DFT results

With DFT (LDA), we obtain for delafossite copper indium oxide (remark: without LO-TO splitting) a highest phonon wavenumber at q = 0 (without LO–TO splitting) of 682 1/cm. Experimentally, it has a highest zone-centre phonon of 678 cm⁻¹ (3-layer polytype, powder, Raman).
With DFT-PBE, we obtain for anatase TiO2 (I41/amd) (remark: without LO-TO splitting) a highest phonon wavenumber at q = 0 (without LO–TO splitting) of 599 1/cm. When it is measured, the highest zone-centre phonon is 639 cm⁻¹ (anatase, powder, Raman).
With r2SCANh, we obtain for zinc telluride (ZnTe) (remark: without LO-TO splitting) a highest phonon wavenumber at q = 0 (without LO–TO splitting) of 177 1/cm. As measured, it has a highest zone-centre phonon of 177 cm⁻¹ (zinc blende, single crystal, 300 K, off-resonance Raman).
With PBEsol, harmonic, on the crystal relaxed again in that, we obtain for tetragonal spinel manganomanganic oxide (remark: without LO-TO splitting) a highest phonon wavenumber at q = 0 (without LO–TO splitting) of 608 1/cm. When it is measured, the highest zone-centre phonon is 660 cm⁻¹ (tetragonal spinel, single crystal, 300 K, Raman scattering).
With PBEsol, harmonic, on the crystal relaxed again in that, we obtain for β-cesium sulphate (remark: without LO-TO splitting) a highest phonon wavenumber at q = 0 (without LO–TO splitting) of 1111 1/cm.
With AM05, we obtain for alpha-lithium iridate (C2/m) (remark: without LO-TO splitting) a highest phonon wavenumber at q = 0 (without LO–TO splitting) of 672 1/cm. Experiment gives it a highest zone-centre phonon of 640 cm⁻¹ (powder, micro-Raman).
Calculations on HgTe (F-43m) with DFT-PBEsol (remark: without LO-TO splitting) yield a highest phonon wavenumber at q = 0 (without LO–TO splitting) of 109 1/cm. In the lab, HgTe (zinc blende, F-43m) shows a highest zone-centre phonon of 116 cm⁻¹ (film, 1.5 K, resonant Raman scattering).
Calculations on sulvanite Cu<sub>3</sub>VS<sub>4</sub> with DFT-r2SCAN (remark: without LO-TO splitting) yield a highest phonon wavenumber at q = 0 (without LO–TO splitting) of 452 1/cm.
Calculations on rhombohedral dibismuth tritelluride with revPBE (remark: it relaxed far from the starting structure; without LO-TO splitting) yield a highest phonon wavenumber at q = 0 (without LO–TO splitting) of 138 1/cm. Experiment gives Bi2Te3 (R-3m) a highest zone-centre phonon of 138.7 cm⁻¹ (rhombohedral tetradymite-type, single crystal, 15 K, polarized Raman).
With r2SCAN+D4, we obtain for Ruddlesden-Popper distrontium titanate (I4/mmm) (remark: without LO-TO splitting) a highest phonon wavenumber at q = 0 (without LO–TO splitting) of 568 1/cm. In experiments on it, the highest zone-centre phonon is 578 cm⁻¹ (powder, Raman).
Calculations on perovskite YTiO<sub>3</sub> with DFT-PBE (remark: without LO-TO splitting) yield a highest phonon wavenumber at q = 0 (without LO–TO splitting) of 507 1/cm. In experiments on it, the highest zone-centre phonon is 650 cm⁻¹ (single crystal, 80 K, polarized Raman scattering).
Calculations on 312 MAX phase Ti<sub>3</sub>GeC<sub>2</sub> with revTPSS (remark: without LO-TO splitting) yield a highest phonon wavenumber at q = 0 (without LO–TO splitting) of 676 1/cm. As measured, it has a highest zone-centre phonon of 664 cm⁻¹ (highest Raman-active mode, A1g, Raman spectroscopy).
With r2SCAN+rVV10, we obtain for orthorhombic neodymium gallium oxide (NdGaO<sub>3</sub>) (Pnma) (remark: without LO-TO splitting) a highest phonon wavenumber at q = 0 (without LO–TO splitting) of 707 1/cm.
With r2SCAN+rVV10, we obtain for cubic tricopper nitride (remark: without LO-TO splitting) a highest phonon wavenumber at q = 0 (without LO–TO splitting) of 680 1/cm. Experimentally, Cu3N (cubic anti-ReO3, Pm-3m) has a highest zone-centre phonon of 629.1 cm⁻¹ (film, FTIR reflectivity and transmissivity).
Calculations on trigonal bismuth tellurium iodide (BiTeI) (P3m1) with r2SCAN-L (remark: without LO-TO splitting) yield a highest phonon wavenumber at q = 0 (without LO–TO splitting) of 148 1/cm. In experiments on it, the highest zone-centre phonon is 150 cm⁻¹ (trigonal layered ambient-pressure phase, single crystal, polarised Raman spectroscopy).
With LAK, we obtain for xenotime terbium(III) phosphate (remark: without LO-TO splitting) a highest phonon wavenumber at q = 0 (without LO–TO splitting) of 1049 1/cm. As measured, it has a highest zone-centre phonon of 1048 cm⁻¹ (295 K, micro-Raman).
With DFT-PBE, we obtain for zincochromite (zinc chromite) (remark: without LO-TO splitting) a highest phonon wavenumber at q = 0 (without LO–TO splitting) of 645 1/cm. Experimentally, it has a highest zone-centre phonon of 688 cm⁻¹ (cubic spinel, single crystal, 300 K, Raman scattering).
Calculations on LiV3O8 (P21/m) with revPBE (remark: without LO-TO splitting) yield a highest phonon wavenumber at q = 0 (without LO–TO splitting) of 1018 1/cm.
Calculations on tetragonal calcium wolframate (CaWO<sub>4</sub>) (I4<sub>1</sub>/a) with PET-OMat, harmonic, on a structure that the potential relaxed and DFT didn't (remark: without LO-TO splitting) yield a highest phonon wavenumber at q = 0 (without LO–TO splitting) of 854 1/cm. Experiment gives it a highest zone-centre phonon of 910 cm⁻¹ (spontaneous Raman).
Calculations on rhombohedral Cr1 O6 Sc3 (R-3) with HSEsol (remark: without LO-TO splitting) yield a highest phonon wavenumber at q = 0 (without LO–TO splitting) of 723 1/cm.
Calculations on scheelite-type strontium molybdate(VI) (I4<sub>1</sub>/a) with PET-OMat, harmonic, on a structure that the potential relaxed and DFT didn't (remark: without LO-TO splitting) yield a highest phonon wavenumber at q = 0 (without LO–TO splitting) of 818 1/cm. In experiments on it, the highest zone-centre phonon is 886 cm⁻¹ (powder, FT-Raman).
With r2SCAN+D4, we obtain for CsCl-type caesium iodide (Pm-3m) (remark: without LO-TO splitting) a highest phonon wavenumber at q = 0 (without LO–TO splitting) of 60 1/cm. In experiments on CsI (Pm-3m), the highest zone-centre phonon is 63.7 cm⁻¹ (give or take 1.7).
Calculations on cubic sodium iodide (NaI) (Fm-3m) with r2SCAN-L (remark: without LO-TO splitting) yield a highest phonon wavenumber at q = 0 (without LO–TO splitting) of 115 1/cm. Experiment gives NaI (Fm-3m) a highest zone-centre phonon of 115 cm⁻¹ (film, far-infrared transmission).
Calculations on NaCl-type strontium monoselenide with B3LYP (remark: without LO-TO splitting) yield a highest phonon wavenumber at q = 0 (without LO–TO splitting) of 124 1/cm. Experiment gives it a zone-centre TO phonon of 141 cm⁻¹.